First-principles data

| formula | space group | system | theory | remark | average volume per atom [Å3/atom] | measured |
|---|---|---|---|---|---|---|
| orthorhombic GaAl2NP2 | Imm2 | at p = 4.5 GPa | r2SCAN | - | 16.1 | - |
| scheelite-type LuVO4 | - | at p = 5 GPa | HSE06 | - | 11.0 | LuVO4 (I41/amd) at ambient pressure: volume 12.80 Å³/atom (298 K, diffraction) |
| Hf2Ru | I4/mmm | - | PET-OMAD-S (machine-learned potential) | - | 18.1 | - |
| tetragonal lanthanum gallium antimonide (LaGa2Sb) | P4/mmm | - | rev-vdW-DF2 | - | 24.0 | - |
| tetragonal silver cadmium aluminum telluride (AgCd2AlTe4) | I-42m | (001) plane strained biaxially by +3% | TM | - | 32.4 | - |
| rhombohedral ordered Mg0.4Cd0.4Hg0.2Te | R3m | at p = 1.5 GPa | LDA | - | 31.9 | - |
| 2H-CuGaO2 | P63/mmc | - | SevenNet-l3i5 (machine-learned potential) | - | 11.4 | CuGaO2 (R-3m): volume 11.32 Å³/atom (diffraction) |
| cubic barium oxide (BaO) | F-43m | - | mBEEF | - | 25.8 | - |
| tetragonal SrC2 | I4/mmm | - | SevenNet-l3i5 (machine-learned potential) | - | 19.4 | volume 19.09 Å³/atom (diffraction) |
| orthorhombic SiO2 | C222_1 | - | r2SCAN | - | 14.9 | volume 15.08 Å³/atom (diffraction) |
| tetragonal intermetallic Sc2NiAg | P4/mmm | - | r2SCAN | - | 17.7 | - |
| orthorhombic cadmium mercury zinc telluride (CdHgZnTe3) | Imm2 | - | LDA | - | 31.5 | - |
| L12 PtNi3 | Pm-3m | - | MEAM (force field) | - | 12.0 | - |
| orthorhombic intermetallic NbNi2 | Cmcm | - | SevenNet-0 (machine-learned potential) | - | 13.1 | - |
| orthorhombic Au | Cmcm | - | PBEsol | - | 17.0 | Au (Fm-3m): volume 16.96 Å³/atom (diffraction) |
| CdHg3Te4 | R3m | - | r2SCAN+D4 | - | 35.0 | - |
| WS3 | P4/nmm | - | HSEsol | - | 29.5 | - |
| stannite Cu2HgGeS4 | I-42m | - | PBE0 | - | 20.1 | volume 19.84 Å³/atom (diffraction) |
| orthorhombic Li2CaGeSe2S2 | Fmm2 | - | r2SCAN+SOC | - | 21.3 | - |
| Hf2WAl3 | R-3m | +3% uniaxial strain along [0001] | PET-OMAD-S (machine-learned potential) | - | 17.4 | - |
| rhombohedral Sr2SbBr | R-3m | - | r2SCAN | - | 37.0 | - |
| rhombohedral indium gallium phosphide (In3Ga4P7) | R3m | - | PBEsol | - | 22.3 | - |
| monoclinic In2GaPSb2 | Cm | - | r2SCAN0+SOC | - | 29.0 | - |
| Y6Zn3Al2Ga | Immm | - | SevenNet-l3i5 (machine-learned potential) | - | 23.3 | - |
| orthorhombic titanium nickel palladium germanide (Ti3NiPd2Ge3) | Amm2 | uniaxially strained by +3% along [100] | r2SCAN | - | 15.1 | - |
| tetragonal ordered In0.5Al0.25Ga0.25Se | I-42m | - | SCAN+rVV10 | - | 25.3 | - |
| cubic strontium ruthenium indium oxide (Sr2RuInO6) | Fm-3m | - | r2SCAN | not the ground state | 13.2 | - |
| tetragonal niobium silicide (Nb3Si2) | P4/mbm | - | r2SCAN | - | 15.9 | - |
| PdCuPO | P4/nmm | - | r2SCAN+SOC | - | 15.4 | - |
| Hf3ZrGeSi | C2 | - | HSE06 | - | 19.2 | - |
| orthorhombic titanium gallium germanide (Ti2GaGe3) | Amm2 | - | AM05 | - | 15.5 | - |
| cubic intermetallic ScTiMo4 | F-43m | - | PET-MAD-S 1.6 (machine-learned potential) | - | 17.4 | - |